First-principles data

| Formula | Space group | System | experiment | Theory | Remark | Result |
|---|---|---|---|---|---|---|
| ordered Mg0.5Cd0.5SnO3 | R3, #146 | - | - | PBE | without LO-TO splitting | highest-frequency Γ mode without LO–TO splitting 589 cm-1 |
| TaHfVSe6 | P3m1, #156 | - | - | LDA | doubtful: it includes the strain energy of another functional's geometry | formation energy per atom -0.90 eV per atom |
| Hf3C2 | P63/mmc, #194 | at 8 GPa | - | r2SCAN | - | D(E) averaged from about 0.2 eV below to about 0.2 eV above EF 0.208 states/eV per atom |
| ordered Sn0.875Ge0.125 | P-43m, #215 | -1.5% biaxial strain in the (110) plane | - | PBE | - | crystal density 5.449 g cm⁻³; mean distance to the closest neighbouring atom 2.767 Å; distance from tin to the closest atom in its first coordination shell 2.715 Å; distance from Sn to its farthest first-shell neighbor 2.860 Å; strain component in the direction normal to (110) 1.046 % |
| GeSi5 | P3m1 | at 3 GPa | - | PBEsol | - | lowest optical phonon frequency at Γ (imaginary shown as negative) 77.18 cm-1 |
| sodium bismuth tetrafluoride (NaBiF4) | R-3m, #166 | - | - | GW (G₀W₀@PBE) | - | calculated lowest direct band-gap energy E_dir 7.166 eV |
| Na3CdNi2F9 | P4/mmm | - | - | PBE+U | - | cell volume per atom 14.4 Å^3/atom |
| ReWTe4 | P-6m2, #187 | - | - | PBE | - | D(E) averaged from about 0.2 eV below to about 0.2 eV above EF 0.596 states/eV per atom |
| silver plumbite (Ag2PbO2) | C2/c, #15 | -1.5% biaxial strain in the (001) plane | unstrained Ag2PbO2 (C2/c): volume 17.30 Å³/atom (diffraction) | CHGNet 0.3.0 (machine-learned potential) | - | cell volume per atom 18.3 Å^3/atom |
| Al6CoIr3 | P3m1, #156 | - | - | PET-OMat-S (machine-learned potential) | without LO-TO splitting | highest-frequency Γ mode without LO–TO splitting 399 cm-1 |
| Zr2Hf3C2N3 | Cm, #8 | +3% biaxial strain in the (100) plane, other dimensions held | - | PET-OMAD-S (machine-learned potential) | - | elastic strain energy 35.38 meV/atom; direction-averaged in-plane stress σip (positive for tension) 14.92 GPa |
| NbZr2AlO8 | I-4, #82 | -3% uniaxial strain along [001] | - | CHGNet 0.3.0 (machine-learned potential) | - | elastic strain energy 6.868 meV/atom; uniaxial stress (tension positive) -6.502 GPa |